Sc₂PCl₂I, ultrathin sheet, biaxially strained in plane by +3%
functional: PBEsol
VBM depth below vacuum: 4.9 eV

ScTaPtZn (space group P4mm)
functional: AM05+SOC
D(E) averaged from about 0.2 eV below to about 0.2 eV above EF: 0.715 states/eV per atom
mean carrier speed at the Fermi energy: 3.551 10⁵ m/s

TeMoO₆ (space group P4mm, No. 99)
functional: PBEsol
elastic modulus C33: 369.4 GPa
elastic modulus C44: 63.80 GPa
Poisson's ratio (Hill): 0.247
isotropic aggregate VP: 8.206 km s⁻¹
S-wave velocity of the polycrystalline material: 4.756 km s⁻¹
Debye characteristic temperature from elastic data: 657.3 K

SrTiO₃ (space group Amm2, No. 38), under uniaxial strain of +3% in the [001] direction, other dimensions fixed
functional: GW (G0W0 from LDA)
calculated lowest direct bandgap: 4.580 eV
experimental value: unstrained SrTiO3 (cubic perovskite): smallest direct gap 3.75 eV (Γ-Γ)

NaPbVO4 (space group Pnma)
functional: r2SCAN
maximum atom-resolved spin moment: 0.000 μ_B

In₄YSc₃N₈ (space group P3m1, No. 156)
functional: PET-OMat-S (machine-learned potential)
lowest zone-center optical phonon frequency (negative if imaginary): 36.55 cm^-1

CoPtMnNi (space group P4mm, No. 99)
functional: PET-OMat-S (machine-learned potential)
remark: doubtful: it relaxed to a cell whose proportions differ from the given one's by over 8%
lowest zone-center optical phonon frequency (negative if imaginary): 119.5 cm^-1

hcp Cu (space group P63/mmc), +1% uniaxial strain along [11-20]
functional: GFN1-xTB (tight binding)
lowest zone-center optical phonon frequency (negative if imaginary): 65.59 cm^-1

CrSi (space group P6₃/mmc, No. 194), ↑↓↑↓ spin stacking of (0001) planes
functional: PBE
cell volume per atom: 17 A^3/atom
experimental value: CrSi (P213): volume 12.33 Å³/atom (diffraction)

ε-FeSi (space group P2₁3, No. 198), biaxially strained by -1% in the (111) plane
functional: PET-MAD-S 1.6 (machine-learned potential)
energy relative to the unstrained structure: 3.011 meV per atom
average in-plane stress (tensile positive): -4.660 GPa

ordered Ba₀.₅Sr₀.₅TiO₃ (space group Fm3̄m, No. 225)
functional: LDA
Hill shear modulus: 125.2 GPa
Hill Young's modulus EH: 310.1 GPa
elastic modulus C11: 361.6 GPa
elastic modulus C12: 115.7 GPa
elastic modulus C44: 126.7 GPa

ordered AgAl₀.₅Ga₀.₅S₂ (space group I4̄, No. 82)
functional: WC
remark: doubtful: it includes the strain energy of another functional's geometry
formation energy: -0.6 eV/atom